First-principles data

monoclinic Ge4SeSnTe4 [Cm] | HSE06@PBE | calculated minimum direct band gap: 0.703 eV
orthorhombic Sb2Se3 [Pnnm] | PBE+D3(BJ) | volume: 25.9 Å³/atom; vs observed: Sb2Se3 (Pnma): volume = 27.09 Å³/atom (diffraction)
monoclinic Al3Ga2InP6 [Pm] | PET-OMat-S+D3(BJ) (machine-learned potential) | volume: 21.0 Å³/atom
trigonal CHfN3Zr3 [P3m1], +0.75% shear strain between [1-100] and [0001] | DFT-PBEsol | N(E) within ~0.2 eV of E_F: 0.265 states/eV per atom | elastic strain energy: 0.269 meV atom⁻¹ | shear stress σ_s: 0.956 GPa
Nowotny–Juza AsLiZn | DFT (LDA) (remark: without LO-TO splitting) | highest Γ-point phonon frequency: 339 1/cm
spinel In2MnO4 | DFT-r2SCAN | maximum spin magnetic moment on a single atom: 4.480 μ_B
tetragonal Br2N2Sr2Ti [I4/mmm], at 5 GPa | DFT-HSE06 | calculated minimum direct band gap: 1.356 eV
RhRuAl2 [P4/mmm] | DFT-PBE | N(E) within ~0.2 eV of E_F: 0.406 states/eV per atom | mean Fermi speed: 5.767 10⁵ m/s